DFT results

formula  space group  experiment  theory  volume [Å³ per atom]
Cu2In3  P-3m1  -  DFT-PBEsol  18.9
Au2B  P63/mmc  -  DFT (r2SCAN)  14.5
CuAl2-type FeZr2  -  volume 19.01 Å³/atom (diffraction)  DFT-PBEsol  18.0
HfZr2Ag  P4/mmm  -  DFT (LDA)  20.0
VMo3  Fm-3m  -  vdW-DF2  16.1
Ca2AuAl7  P4mm  -  SG4  20.1
NiAgAl2  R3m  -  r2SCAN+rVV10  14.5
yttrium dicarbide (YC2)  P6/mmm  YC2 (I4/mmm): volume 13.95 Å³/atom (diffraction)  DFT (LDA)  9.4
silver bismuthate (AgBiO3)  C2/m  AgBiO3 (R-3): volume 14.81 Å³/atom (diffraction)  DFT (r2SCAN)  15.3
Bi2In2S  R-3m  -  DFT-PBEsol  26.8
CaZn3O4  P-4m2  -  DFT (LDA)  12.4
CsRbNa2S2  P4mm  -  DFT (r2SCAN)  29.1
CaAg2  C2/m  CaAg2 (Imma): volume 23.05 Å³/atom (diffraction)  DFT (r2SCAN)  23.0
NiSc2SiO6  R-3  -  hybrid DFT (HSE06)  9.8
Sn5GeSi3C3  P31m  -  DFT (r2SCAN)  20.6
ScNi5Al4  P4/mmm  -  r2SCAN+rVV10  12.4